GaAl₂B₃N₆ (Cm), uniaxially strained by +1.5% along [010] | SevenNet-l3i5+D3(BJ) (machine-learned potential) | energy relative to the unstrained cell 2.832 meV/atom | uniaxial stress, positive in tension 6.699 GPa
ordered NaCl₀.₈Br₀.₂ (R3̄m) | DFT (PBE) | volume 24.3 Å³ per atom
NbMoNi6 (P-6m2), at 2.5 GPa | DFT (PBE) | density of states within about 0.2 eV of the Fermi level 0.692 states/eV per atom
TaReS2Se2 (P3m1) | DFT (LDA) | volume 18.4 Å³ per atom
MgSnZn₂O₄ (P3m1) | DFT (PBE) (remark: doubtful) | mean electronic relative permittivity 8.469 | long-wavelength refractive index (mean over directions) 2.910
CoNi₂Si₆ (P3̄m1), (0001) plane strained biaxially by +0.5% | DFT (PBE) | strain normal to the (0001) plane -0.237 %
Li2GaAlO4 (Pc) | DFT (PBEsol) (remark: doubtful) | hole mass (harmonic mean over directions) 1.276 m_e
TaSiC₂ (P6₃mc) | PET-OMat-S (machine-learned potential) | volume 12.4 Å³ per atom
Pd₂NiB₃ (Cmcm), uniaxially strained by +1% along [010] | CHGNet 0.3.0 (machine-learned potential) | energy relative to the unstrained cell 0.188 meV/atom | uniaxial stress, positive in tension 0.701 GPa
PtSe₂ (platinum(IV) selenide), sheet, +2.4% in-plane uniaxial strain perpendicular to the shortest lattice vector | hybrid DFT (HSE06) | calculated smallest direct gap 2.058 eV
InAlPAs (Pmm2), under biaxial strain of +2.4% in the (001) plane, other dimensions fixed | DFT (PBE) | calculated band gap 0.63 eV
Sn3SiO8 (R-3), +1% biaxial strain in the (0001) plane, other dimensions held | DFT (PBEsol) | mean distance to the nearest neighbour 1.921 Å | shortest distance from Si to its first shell of neighbours 1.846 Å | longest distance from Si to its first shell of neighbours 1.846 Å
wurtzite cadmium(II) telluride (P6₃mc) | Stillinger-Weber (force field) | volume 34.0 Å³ per atom [experimental value: CdTe (F-43m): volume = 34.01 Å³/atom (diffraction)]
Pb₂SnTiO₆ (P4/mmm) | PBE+rVV10L | calculated smallest direct gap 1.822 eV
SnPtS₄, sheet | DFT (PBE) | electron affinity 4.82 eV
PtCu₄Al₂ (R3m), uniaxially strained by +1.6% along [0001] | DFT (PBE) | volume 13.7 Å³ per atom
CrZn2Te3 (Imm2), at 1.5 GPa | DFT (PBE) | volume 28.9 Å³ per atom
MgSn₂CdS₄ (Cmmm), external pressure of 2 GPa | LAK | density of states within about 0.2 eV of the Fermi level 0.112 states/eV per atom
InN (indium mononitride) (F4̄3m), (111) plane strained biaxially by +2% | DFT (r2SCAN) | volume 16.1 Å³ per atom [experimental value: unstrained InN (P63mc): volume = 15.39 Å³/atom (diffraction)]
ordered Zr₀.₅Ti₀.₅N (R3̄m), (0001) plane strained biaxially by +2% | DFT (LDA) | strain normal to the (0001) plane -1.648 %
CoNiAl₂ (P4/mmm), external pressure of 3 GPa | DFT (PBEsol) | lattice constant a 2.808 Å | lattice constant c 5.742 Å | density 6.294 g/cm³ | mean distance to the nearest neighbour 2.444 Å | shortest distance from Ni to its first shell of neighbours 2.462 Å | longest distance from Ni to its first shell of neighbours 2.462 Å
C11b NbSi2 (I4/mmm), +1% biaxial strain in the (001) plane | DFT (PBE) | density of states within about 0.2 eV of the Fermi level 0.326 states/eV per atom | mean Fermi velocity 6.592 10⁵ m/s | energy relative to the unstrained cell 2.920 meV/atom | mean in-plane stress, positive in tension 3.257 GPa
D022 VNi₃, uniaxially strained by -0.5% along [001] | DFT (PBEsol) | mean transverse strain 0.173 %
CuSO4 (F-43m) | MACE-MPA-0 (machine-learned potential) | lowest optical phonon at the zone centre (negative if imaginary) -123.0 cm⁻¹
BaSe₂ (barium diselenide) (I4/mmm) | DFT (PBE) (remark: doubtful) | mean electron effective mass 0.67 electron masses
Li₃FeN₂ (lithium nitridoferrate(III)) (Ibam), under uniaxial strain of +2.4% in the [010] direction, other dimensions fixed | DFT (PBEsol) | density of states within about 0.4 eV of the Fermi level 0.364 states/eV per atom | spin polarisation near the Fermi level -34.61 % | largest spin moment on one atom 0.708 μB | energy relative to the unstrained cell 3.096 meV/atom | uniaxial stress, positive in tension 5.540 GPa
Cu3Au-type Ni₃Pt | DFT (PBE) | net magnetic moment 0.58 μB per atom [experimental value: saturation moment per atom = 0.415 μB (Cu3Au type, 0 K, ordered state)]
Ti₂CrN₃ (P3̄m1), applied [11̄00]–[0001] shear of +2.25% | DFT (PBEsol) | net magnetic moment 0.32 μB per atom
Ta4Co7Cu (C2/m) | DFT (PBE) | density of states within about 0.4 eV of the Fermi level 1.326 states/eV per atom
Ti₄AlN₃ MAX phase, (0001) plane strained biaxially by -2% | GFN1-xTB (tight binding) | energy relative to the unstrained cell 9.842 meV/atom | mean in-plane stress, positive in tension -8.031 GPa
TiW₂NbCo₈ (R3m) | DFT (PBEsol) | density of states within about 0.4 eV of the Fermi level 1.477 states/eV per atom | spin polarisation near the Fermi level -11.77 % | largest spin moment on one atom 0.457 μB
TiSiC2 (P3m1) | DFT (r2SCAN) (remark: doubtful) | mean electron effective mass 0.30 electron masses